r²SCAN+U gives FeAlBP₃O₁₂ (P6₃) a density of 3.14 g/cc and an E_compound − E_competing phases of 9 meV atom⁻¹. When TaS2 (P-3m1) is measured, the density is 7.1 g/cm³ (1s, pycnometry). vdW-DF3-opt2 gives 1T-TaS₂ a density of 7.15 g/cc, an E_compound − E_competing phases of 21 meV atom⁻¹ and a DOS(EF) of 0.50 per eV per atom. r2SCAN predicts that Cu3TaTe4 (Pc) (remark: the magnetic order is undecided) has a max. atomic moment of 0.66 μB, a saturation magnetization of 0.00 T, a magnitude of the spin polarisation P at the Fermi energy of 0.00 % and a FM stabilisation energy against the most favourable competing order of -3 meV per magnetic atom. HSE06 gives Si4B30As4P (P-1) a theoretical band gap Eg of 3.36 eV. r2SCAN predicts that Na₂LiP₇ (P-1) has a density of 1.84 g/cc, an E_compound − E_competing phases of 24 meV atom⁻¹ and a crystal binding energy relative to isolated atoms of 3.15 eV/atom. PBEsol predicts that Ti3Nb3Ga2 (R32) has a volume of 16.2 Å3/atom. r²SCANh gives GaSiAs (P4₁2₁2) a net magnetic moment μ of 0.00 μ_B/atom. Experiment gives Al2O3 (phase not stated) a shear modulus of 148.2 GPa and a Young's modulus of 390 GPa (filament). r2SCAN predicts that Al2O3 (Pbcn) has a modulus of rigidity of 164 GPa and a Young's modulus of 406 GPa. r²SCAN+U gives the (101) surface plane of BaMnAlF₇ (C2/c) a surface energy of 0.58 J m⁻². HSE06 predicts that Ag2TeCl6 (P-31m) has a theoretical band gap Eg of 2.33 eV. r2SCAN predicts that the (0001) surface of NaPd3Tl5 (P6/mmm) has an E_vac − EF of 3.19 eV. phonons at Γ and the response to a field (r²SCAN) gives Na₆LaSb₃ (R-3m) a static relative permittivity supplied to AMSET of 24.7 and an effective polar phonon frequency in energy units of 18 meV. r²SCAN+rVV10 predicts that Ag3O (P-31m) has a modulus of rigidity of 33 GPa and a Young's modulus of 92 GPa. r2SCAN predicts that BaYAlTiO6 (Pc) has a B0 of 127 GPa. r²SCANh predicts that Cs3AsTe4 (Pnma) has a ΔHf of -0.84 eV/atom. r²SCAN+rVV10 gives Ba₅P₄ (Cmce) a net magnetic moment μ of 0.00 μ_B/atom. r2SCAN gives the (10-11) surface plane of Sc₃SiN₂ (P6₃/mmc) a surface energy of 1.63 J m⁻². a photodiode's simulation (drift-diffusion, with HSE06's gap and AMSET on r²SCAN's bands) gives MgZn₄S₅ (I-4) (wavelength: 248, thickness: 2000, diameter: 50, bias: 3, gap: HSE06, bands: semilocal) a photodetector bandwidth of 11.33 GHz, a photodiode quantum efficiency (QE) at 248 nm of 100 %, a product of 3 dB bandwidth and QE of 11.33 GHz and a J_sat of 552.3 A/cm². r²SCAN+U predicts that Mg₃₁NiO₃₂ (R-3m) has a modulus of rigidity of 134 GPa and a Young's modulus of 318 GPa. r2SCAN predicts that Hf₂SiN₄ (Fd-3m) has a modulus of rigidity of 158 GPa and a Young's modulus of 392 GPa. In the lab, KCu3S2 (C2/m) shows a band gap of 1.46 eV (powder, UV-vis absorption). HSE06 gives KCu₃S₂ (P-3m1) a theoretical band gap Eg of 2.23 eV. HSE06 gives CaCuZnTa₂N₅ (Cc) a net magnetic moment μ of 0.00 μ_B/atom. r2SCAN predicts that Pd₆PH₂ (P2₁/m) has a net magnetic moment μ of 0.00 μ_B/atom. r²SCAN, harmonic predicts that YGeSi (Cmcm) (element: Ge) has a softest optical mode frequency at the Γ point (r2SCAN, negative for an unstable mode) of 81 cm⁻¹, a highest Γ-point phonon frequency without LO-TO splitting (r2SCAN) of 444 cm⁻¹, a lowest cell-doubling phonon frequency (r2SCAN, negative if imaginary) of 59 cm⁻¹, a largest-magnitude imaginary frequency in the r2SCAN phonon spectrum (shown as negative, 0 if none) of 0 cm⁻¹, a highest r2SCAN phonon frequency of 444 cm⁻¹ and an average phonon frequency ⟨ω⟩ calculated with r2SCAN of 179 cm⁻¹.